r2SCAN+rVV10 predicts that Hf3VN4 (Pmm2, #25) has a cell volume per atom of 11 Å³ per atom.

SCAN+rVV10 gives WRu3 (I4/mmm, #139) a cell volume per atom of 14 Å³ per atom.

r²SCAN predicts that CuIn4AlS8 (P-42m, #111) has a cell volume per atom of 24 Å³ per atom.

In the lab, Ca4Sb2O (I4/mmm) shows a volume of 25.53 Å³/atom (diffraction). LC-ωPBE predicts that anti-Ruddlesden-Popper Ca4Sb2O (I4/mmm, #139) has a cell volume per atom of 25 Å³ per atom.

GGA-PBEsol gives Co2ZnSn (I4/mmm, #139) a cell volume per atom of 13 Å³ per atom.

In experiments on ZrB2 (P6/mmm), the volume is 10.18 Å³/atom (diffraction). SCAN predicts that AlB2-type zirconium diboride (P6/mmm, #191) has a cell volume per atom of 10 Å³ per atom.

GGA-PBEsol gives ZrVGe (P4/nmm, #129) a cell volume per atom of 16 Å³ per atom.

PET-OMat-S (machine-learned potential) gives MnCo2Ga3 (P4/mmm, #123) (-1.2% biaxial strain in the (110) plane) a cell volume per atom of 12 Å³ per atom.

GGA-PBEsol gives YSc2AlN4 (R3m, #160) a cell volume per atom of 11 Å³ per atom.

GGA-PBEsol gives BaAuGa2Al (I-4m2, #119) a cell volume per atom of 22 Å³ per atom.

GGA-PBEsol predicts that Mg2LuZn4 (I4/mmm) has a cell volume per atom of 17 Å³ per atom.

LDA gives Mg7Sb (P-6m2) a cell volume per atom of 22 Å³ per atom.

rev-vdW-DF2 predicts that Mg2Cd3O5 (Imm2, #44) has a cell volume per atom of 15 Å³ per atom.

PET-OMAD-S (machine-learned potential) gives Cd4SSe3 (Pmn21, #31) (at 4.5 GPa) a cell volume per atom of 25 Å³ per atom.

r²SCAN predicts that YHf2N3 (P-3m1, #164) (+2% uniaxial strain along [0001]) has a cell volume per atom of 13 Å³ per atom.

GGA-PBEsol gives CdZnSe2 (Pmc21, #26) a cell volume per atom of 25 Å³ per atom.

HSE06+D3(BJ) predicts that HfZrSe2Te2 (C2/m, #12) (-0.8% biaxial strain in the (100) plane) has a cell volume per atom of 26 Å³ per atom.

r2SCAN+rVV10 predicts that In4SnO8 (C2/m, #12) (-1.6% uniaxial strain along [001]) has a cell volume per atom of 14 Å³ per atom.

When ZrAl3 (I4/mmm) is measured, the volume is 17.34 Å³/atom (diffraction). r2SCAN-L gives cubic zirconium trialuminide a cell volume per atom of 17 Å³ per atom.

PET-MAD-S 1.6 (machine-learned potential) predicts that Fr2WOCl5 (I4mm, #107) (at 4 GPa) has a cell volume per atom of 26 Å³ per atom.

HSE06 predicts that IrAgCu3 (Cm, #8) (+1.2% biaxial strain in the (001) plane) has a cell volume per atom of 14 Å³ per atom.

In experiments on Li3TaO4 (C2/c), the volume is 9.43 Å³/atom (293 K, diffraction). r²SCAN predicts that lithium orthotantalate (Li3TaO4) (C2/m, #12) has a cell volume per atom of 9 Å³ per atom.

r2SCAN+D3(BJ) gives GeIBr2 (C2/m, #12) a cell volume per atom of 38 Å³ per atom.

SevenNet-l3i5 (machine-learned potential) gives Sr3Fe2O5 (Immm, #71) a cell volume per atom of 15 Å³ per atom.